Y,W-codoped polar orthorhombic ZrO2 (Pca2₁) with 12.5% Y and 6.25% W on the cation sites, fully relaxed, single Zr26Y4W2O64 SQS by DFT (PBEsol) (remark: not checked against measurements) → a lattice parameter 5.286 Å, b-axis lattice parameter 5.078 Å, unit-cell edge c 5.098 Å
Al2IrLi (space group Fm-3m, cubic) by r2SCAN meta-GGA → unit-cell parameter a 6.0033 Å [observed: a = 6.006 Å (diffraction)]
Dy-doped rocksalt AlN with 33.3% of the cation sites substituted, fully relaxed, single Al32Dy16N48 SQS by r2SCAN+rVV10 (remark: not checked against measurements) → a lattice parameter 4.450 Å
zinc blende ZnO doped with 25% Be on the cation sites, fully relaxed, single Zn36Be12O48 SQS by r2SCAN meta-GGA (remark: not checked against measurements) → a lattice parameter 4.356 Å
polar orthorhombic (Pca21) ZrO2 with Al on 12.5% of the cation sites, Ge on 6.25% of the cation sites and compensating vacancies on 3.12% of the O sites, stress-free, one quasi-random Zr26Al4Ge2O62 cell by r2SCAN+rVV10 (remark: not checked against measurements; the polar phase is strongly distorted) → a lattice parameter 5.276 Å, b-axis lattice parameter 5.014 Å, unit-cell edge c 5.049 Å
LiMgPdSn (space group F-43m, cubic) by DFT (PBEsol) → unit-cell parameter a 6.428 Å [observed: a = 6.42 Å (diffraction)]
wurtzite AlN co-doped with B (12.5% of cation sites) and Y (12.5% of cation sites), fully relaxed, single Al36B6Y6N48 SQS by HSE06 hybrid DFT (remark: not checked against measurements) → a lattice parameter 3.166 Å, unit-cell edge c 4.982 Å
layered hexagonal (held flat) Al0.67Sc0.33N with compensating vacancies on 2.08% of the cation sites and compensating vacancies on 2.08% of the N sites, stress-free, one quasi-random Al31Sc16N47 cell by DFT-LDA → a lattice parameter 3.411 Å, unit-cell edge c 4.240 Å
layered hexagonal (held flat) AlN with In on 8.33% of the cation sites, clamped to the wurtzite phase's (0001) plane at -1% biaxial strain, one quasi-random Al44In4N48 cell by DFT-LDA (remark: not checked against measurements) → a lattice parameter 3.090 Å, unit-cell edge c 4.534 Å
SrTiO3 perovskite, (001) film clamped to the lattice of SrRuO3, space group Cc, pseudocubic axes a ≤ b by r2SCAN+rVV10 (remark: not checked against measurements; its symmetry isn't settled) → unit cell parameter a 3.910 Å, unit cell parameter b 3.910 Å, cell parameter along the c axis 3.885 Å, volume per f.u. 59.38 Å³, average bond angle at the anions bridging octahedra 172.8 °
random wurtzite Zn0.833Mg0.167O alloy by r2SCAN meta-GGA → a_0 3.240 Å, lattice constant c 5.197 Å, ⟨r_Mg-O⟩, mean bond length 1.964 Å, ⟨r_O-Zn⟩, mean bond length 1.974 Å
Al0.75Sc0.25N (wurtzite), La content 16.7% of cation sites, fully relaxed, single Al28Sc12La8N48 SQS by DFT-LDA (remark: not checked against measurements) → a lattice parameter 3.340 Å, unit-cell edge c 5.136 Å
(111)-stacked superlattice of perovskite-structured SrTiO3 and SrHfO3, repeat unit of 1 + 1 cation layers, cell fully relaxed in P21/c, pseudocubic a, b, c from shortest to longest by r2SCAN+rVV10 (remark: not checked against measurements) → unit cell parameter a 3.979 Å, unit cell parameter b 3.993 Å, cell parameter along the c axis 3.993 Å, volume per f.u. 63.44 Å³, average bond angle at the anions bridging octahedra 164.2 °, max(abs(α − 90°), abs(β − 90°), abs(γ − 90°)) 0.2 °
L21 Ag2InSc by r2SCAN meta-GGA → unit-cell parameter a 6.740 Å [observed: a = 6.72 Å (diffraction)]
wurtzite Al0.75Sc0.25N with B on 8.33% of the cation sites, (0001) film at +3% biaxial strain, one quasi-random Al32Sc12B4N48 cell by r2SCAN+rVV10 (remark: not checked against measurements) → a lattice parameter 3.302 Å, unit-cell edge c 4.791 Å
GaN in the flat-layer P6_3/mmc-type hexagonal structure (planarity imposed), 33.3% of cation sites occupied by Sc, epitaxially strained to the (0001) plane of the wurtzite phase at +1% biaxial strain, single Ga32Sc16N48 SQS by r2SCAN meta-GGA (remark: not checked against measurements) → a lattice parameter 3.338 Å, unit-cell edge c 4.792 Å